Simulation summary

| Crystal | Symmetry | Case | observed | Theory | Remark | Volume [Å³/atom] |
|---|---|---|---|---|---|---|
| Y<sub>3</sub>Pt<sub>2</sub>Zn | P4/mmm, No. 123 | - | - | r2SCAN+rVV10 | - | 21.3 |
| TiVSi<sub>2</sub>C<sub>4</sub> | Pm, No. 6 | - | - | HSE06 hybrid DFT | - | 11.2 |
| elemental silver | Fm-3m, No. 225 | - | volume = 16.87 Å³/atom (diffraction) | PET-MAD-S 1.6 (machine-learned potential) | - | 17.5 |
| MoRu2Si | P4/mmm | - | - | r2SCAN+SOC | - | 13.4 |
| silver gallium telluride | R3m, No. 160 | - | AgGaTe2 (I-42d): volume = 29.51 Å³/atom (diffraction) | vdW-DF-cx | - | 31.2 |
| NiAs-type aluminium phosphide | - | - | - | DFT (PBEsol) | - | 15.9 |
| Sc<sub>4</sub>ZrRh | P4/mmm, No. 123 | - | - | PET-OMat-S (machine-learned potential) | - | 22.0 |
| ordered Hg<sub>0.25</sub>Cd<sub>0.75</sub>Te | Pmm2, No. 25 | - | - | HSE06 hybrid DFT | - | 35.3 |
| Ta<sub>5</sub>Cr | C2/m, No. 12 | -2% uniaxial deformation along [001] | - | r2SCAN+rVV10 | - | 16.7 |
| Ca3Si5 | P-62m | - | - | DFT-LDA | - | 20.8 |
| La<sub>3</sub>H<sub>3</sub>I<sub>2</sub>ClBr<sub>3</sub> | Cm, No. 8 | - | - | rVV10 | - | 27.2 |
| CaCdSi | P4/nmm, No. 129 | - | - | HISS+SOC | - | 23.3 |
| NiAu<sub>3</sub> | P4/mmm, No. 123 | - | - | vdW-DF-C09 | - | 15.4 |
| Lu<sub>4</sub>PdPt<sub>3</sub>P<sub>4</sub> | Fmm2, No. 42 | - | - | SevenNet-0 (machine-learned potential) | - | 18.3 |
| W<sub>2</sub>Mo<sub>2</sub>S<sub>7</sub>Se | P3m1, No. 156 | (0001)-plane biaxial strain: +0.75% | - | rVV10 | - | 19.1 |
| Ti<sub>2</sub>MoCu | P4/mmm, No. 123 | - | - | PET-OMat-S (machine-learned potential) | - | 15.3 |
| Ge5SnS5Te | P3m1 | - | - | DFT (PBEsol) | - | 22.2 |
| Tl<sub>2</sub>H<sub>2</sub>I<sub>3</sub>Br | Fmm2, No. 42 | (001)-plane biaxial strain: -1% | - | PET-MAD-S 1.6 (machine-learned potential) | - | 32.0 |
| AlB<sub>5</sub>N<sub>6</sub> | P3m1, No. 156 | external pressure of 5 GPa | - | r2SCAN meta-GGA | - | 6.5 |
| LaAgF<sub>4</sub> | P4/mmm, No. 123 | - | - | DFT (PBEsol) | - | 15.7 |
| SiGe<sub>2</sub>P<sub>3</sub> | P-1, No. 2 | - | - | HSE06+D3(BJ) | - | 20.1 |
| Cs<sub>5</sub>H<sub>3</sub>F<sub>2</sub> | C2/m, No. 12 | (001)-plane biaxial strain: +2.4% | - | DFT-LDA | - | 26.8 |
| zircon-type ZrSiO<sub>4</sub> | - | - | volume = 10.94 Å³/atom (diffraction) | DFT (PBEsol) | - | 10.9 |
| NbPSe | Immm, No. 71 | - | volume = 17.15 Å³/atom (diffraction) | optB86b-vdW | - | 17.6 |
| Pd5AgTe | P4/mmm | - | - | DFT (PBEsol) | - | 16.7 |
| LaPtSbO6 | P312 | - | - | HISS | - | 13.7 |
| Ta<sub>2</sub>CrRu | Fm-3m, No. 225 | - | - | DFT (PBEsol) | - | 14.9 |
| K<sub>6</sub>B<sub>2</sub>AsP<sub>3</sub> | P1, No. 1 | - | - | MACE-MPA-0 (machine-learned potential) | - | 29.6 |
| Ba<sub>3</sub>In<sub>2</sub>O<sub>6</sub> | I4/mmm, No. 139 | (110)-plane biaxial strain: -1% | unstrained Ba3In2O6 (I4/mmm): volume = 17.29 Å³/atom (diffraction) | DFT (PBEsol) | - | 16.8 |
| WHf<sub>2</sub>O<sub>6</sub> | C2, No. 5 | - | - | DFT (PBEsol) | - | 22.4 |
| triclinic copper(II) tungstate | - | - | volume = 11.10 Å³/atom (diffraction) | DFT (PBEsol) | not the ground state | 11.1 |
| Zr<sub>2</sub>Cu<sub>2</sub>Si<sub>2</sub>AsP | P4mm, No. 99 | - | - | LAK | - | 16.1 |